Computed values

calcium nitride hydride (space group P-3m1) by PET-MAD-S 1.6 (machine-learned potential) -> lowest Γ-point phonon frequency excluding acoustic modes (imaginary reported as negative) 181.0 cm-1
FrK3I4 (space group Cmmm) by r²SCAN -> average volume per atom 49 Å³/atom
Co4Zn (space group I4/m), under 4 GPa pressure by PET-OMat-S (machine-learned potential) -> average volume per atom 11 Å³/atom
chalcopyrite zinc germanium arsenide by PET-OMAD-S (machine-learned potential) (remark: without LO-TO splitting) -> ω_max(Γ) 266 cm-1; vs expt.: highest zone-centre phonon 276 cm⁻¹ (room-temperature micro-Raman)